First-principles data

Crystal & Symmetry & System & Functional & Remark & Result & measured \\
\hline
monoclinic Ta$_{4}$CN$_{3}$ & Pm, no. 6 & - & r2SCAN & - & formation energy -0.89 eV per atom & - \\
orthorhombic CsHO & Cmc2$_{1}$, no. 36 & - & LDA & - & volume 16.3 Å³ per atom & - \\
CoNi7 & Fm-3m & - & r2SCAN & - & net magnetic moment 0.89 μB per atom & - \\
SrAl4O7 & C2/c & -1% biaxial strain in the (001) plane & PBEsol & - & energy relative to the unstrained cell 1.659 meV/atom; mean in-plane stress, positive in tension -2.059 GPa & - \\
tetragonal BeSe & P4/nmm, no. 129 & uniaxially strained by +1% along [100], zero transverse strain & HSE06+BSE & - & refractive index at 589 nm with excitons 2.514 & - \\
FeSi-type RuSi & P213 & - & HSE06 & - & computed band gap 0.67 eV & band gap 0.26 eV (electrical transport) \\
orthorhombic Ga$_{4}$As$_{3}$Bi & Amm2, no. 38 & - & GFN1-xTB (tight binding) & without LO-TO splitting & highest zone-center phonon frequency 206 cm⁻¹ & - \\
rhombohedral MgAl$_{2}$SnO$_{6}$ & R3, no. 146 & +1% equibiaxial strain in (0001) & PBE0-1/3 & - & computed smallest direct gap 6.659 eV & - \\